Computed values

We ran DFT (PBEsol) on beta-cuprous bromide in P6_3mc and found that its theoretical direct band gap is 0.449 eV. Experimentally, CuBr (F-43m) has an optical gap of 2.97 eV (the lowest exciton, extrapolated to 0 K).